Crystal & Space group & System & Theory & Remark & Result & experiment \\
\hline
In2Ga2S3Se & P3m1 & +1.5% biaxial (0001) strain at constant perpendicular cell length & HSE06@PBE & - & calculated lowest direct bandgap 1.336 eV & - \\
CuAu-ordered GaAlAs2 & P-4m2 & +1.5% uniaxial strain along [100] & LDA & - & CBM effective mass 0.14 m_e & - \\
Cd2ZnSeTe2 & P3m1 & - & PBE & without LO-TO splitting & top zone-centre optical mode 185 cm^-1 & - \\
SrZrO2Te & P4/mmm & - & PBE & - & CBM effective mass 0.29 m_e & - \\
CdZn2O3 & Cm & - & PBE+D3 & - & volume 13.6 Å3/atom & - \\
NaFeF3 & Cmcm & spins alternating (001) planes & PBE & - & lattice parameter along the a axis 3.157 Å; b lattice parameter 10.40 Å; c 7.468 Å; density 3.678 g/cm^3; average distance from each atom to its closest neighbor 2.138 Å & NaFeF3 (Cmcm): a = 3.138, b = 10.209, c = 7.459 Å (on the paper's own axes) \\
VSeTe & - & free-standing 2D crystal & LDA & - & magnetic moment per atom 0.26 μ_B/atom & - \\
Sr2RuTaO6 & P4/mmm & +2.25% strain along the [110] axis, no transverse cell relaxation & PBEsol & - & magnetic moment per atom 0.11 μ_B/atom & - \\
Tl2Te5 & I4/m & - & RPBE & - & volume 43.2 Å3/atom & - \\
Pb2BiTaO6 & Pmna & - & MACE-MPA-0 (machine-learned potential) & - & softest optical mode frequency at q = 0 (negative if unstable) -180.5 cm^-1 & - \\
HfF4 & P2/c & - & PBE+D3(BJ) & - & density 6.783 g/cm^3; average distance from each atom to its closest neighbor 2.121 Å; lattice parameter along the a axis 5.551 Å; b lattice parameter 4.973 Å; c 4.983 Å; average first-shell bond length around the F site 2.124 Å & HfF4 (monoclinic, C2/c): density = 7.13 g/cm³ \\
MnFePt6 & P4/mmm & - & optB86b-vdW & - & calculated band gap 0.00 eV & - \\